GGA-PBEsol gives MgZn4O5 [I-4] an a-axis lattice constant of 7.196 Å, a c-axis lattice parameter of 4.552 Å, a mass density of 5.155 g/cm^3, an avg. NN distance r$_{NN}$ of 1.969 Å and a shortest interatomic distance d$_{min}$ of 1.968 Å. Measurements on KF (Fm-3m) find a = 5.34 Å (298 K, x-ray diffraction) and a density of 2.48 g/cm³ (cubic, 298 K). r²SCAN gives carobbiite (potassium fluoride) an a-axis lattice constant of 5.318 Å, a mass density of 2.565 g/cm^3, an avg. NN distance r$_{NN}$ of 2.659 Å and a K–neighbour distance averaged over the 6 closest atoms of 2.659 Å. r²SCAN predicts that O substituting for N (ON) (site 1 of 4) in Y$_2$Sc$_5$N$_7$ [R-3m, #166] (14.3% O doping) has an a-axis lattice constant of 3.262 Å, a c-axis lattice parameter of 55.97 Å, an average nearest-neighbor distance at the 6-coordinate dopant site of 2.369 Å and a relative change in volume per atom of -0.681 %. GGA-PBEsol predicts that Cu substituting for Na (CuNa) in Na$_2$Nb$_4$O$_{11}$ [C2/m, #12] (on 1 of 4 sublattice sites) has an a-axis lattice constant of 16.33 Å, a lattice parameter b of 3.759 Å, a c-axis lattice parameter of 11.33 Å, an average nearest-neighbor distance at the 5-coordinate dopant site of 2.311 Å and a relative change in volume per atom of 0.182 %. GGA-PBEsol gives Sb substituting for Si (SbSi) (site 3 of 4) in Pt$_3$PdSi$_4$ [Pm, #6] (on 1 of 16 sublattice sites) an a-axis lattice constant of 5.618 Å, a lattice parameter b of 3.613 Å, a c-axis lattice parameter of 5.971 Å, an average nearest-neighbor distance at the 8-coordinate dopant site of 2.741 Å and a relative change in volume per atom of 2.370 %. GGA-PBEsol predicts that AlVSe4 [I-4] has an a-axis lattice constant of 5.459 Å and a c-axis lattice parameter of 10.13 Å. GGA-PBEsol gives Fe substituting for Mn in perovskite RbMnF3 [Pm-3m] (1 in 8) an a-axis lattice constant of 4.214 Å, an average nearest-neighbor distance at the 6-coordinate dopant site of 2.085 Å and a relative change in volume per atom of -0.696 %. r²SCAN gives Au substituting for Cu (AuCu) in Ti$_2$Cu [I4/mmm, #139] (11.1% Au doping) an a-axis lattice constant of 2.931 Å, a c-axis lattice parameter of 10.80 Å, an average nearest-neighbor distance at the 12-coordinate dopant site of 2.806 Å and a relative change in volume per atom of 1.464 %. GGA-PBEsol predicts that Br substituting for Se in Cd2ZnS2Se [Imm2] (1 in 5) has an a-axis lattice constant of 4.098 Å, a lattice parameter b of 12.22 Å, a c-axis lattice parameter of 5.816 Å, an average nearest-neighbor distance at the 4-coordinate dopant site of 2.777 Å and a relative change in volume per atom of 2.228 %. rev-vdW-DF2 predicts that TaSeTe [P-6m2, #187] has an a-axis lattice constant of 3.541 Å and a c-axis lattice parameter of 13.49 Å. GGA-PBE gives Ge substituting for As (GeAs) in RuSbAs [Pmn2$_1$, #31] (biaxially strained by -1% in the ordered crystal's own (010) plane, 1 out of 8) an a-axis lattice constant of 3.092 Å, a lattice parameter b of 6.531 Å, a c-axis lattice parameter of 5.693 Å, an average nearest-neighbor distance at the 4-coordinate dopant site of 2.559 Å and a relative change in volume per atom of 0.053 %. r²SCAN gives As substituting for Ge (AsGe) in GeSi$_4$C [P3m1, #156] (on 1 of 4 sublattice sites) an a-axis lattice constant of 3.622 Å, a c-axis lattice parameter of 9.070 Å, an average distance from the dopant site to its nearest neighbor of 2.022 Å and a relative change in volume per atom of -0.215 %. rev-vdW-DF2 gives PtPdSe$_2$S$_2$ [Pc, #7] an a-axis lattice constant of 5.742 Å, a lattice parameter b of 7.818 Å, a c-axis lattice parameter of 5.628 Å, a mass density of 6.882 g/cm^3, an avg. NN distance r$_{NN}$ of 2.308 Å and a conventional-cell β of 90.08 °. DFT-LDA gives eta2-AlCu [C2/m, #12] an a-axis lattice constant of 11.85 Å, a lattice parameter b of 4.026 Å, a c-axis lattice parameter of 6.781 Å and a conventional-cell β of 124.9 °. GGA-PBE predicts that Hf substituting for Nb (HfNb) (site 1 of 2) in Ta$_2$Nb$_2$AsP$_3$ [C2, #5] (12.5% Hf doping) has an a-axis lattice constant of 4.781 Å, a lattice parameter b of 11.54 Å, a c-axis lattice parameter of 4.782 Å, an average nearest-neighbor distance at the 6-coordinate dopant site of 2.610 Å and a relative change in volume per atom of 0.812 %. In the lab, SrSi6N8 (Imm2) shows a = 7.855, b = 9.26, c = 4.801 Å (diffraction, on the paper's own axes). GGA-PBEsol predicts that SrSi$_6$N$_8$ [Imm2, #44] has an a-axis lattice constant of 7.888 Å, a lattice parameter b of 9.301 Å and a c-axis lattice parameter of 4.813 Å.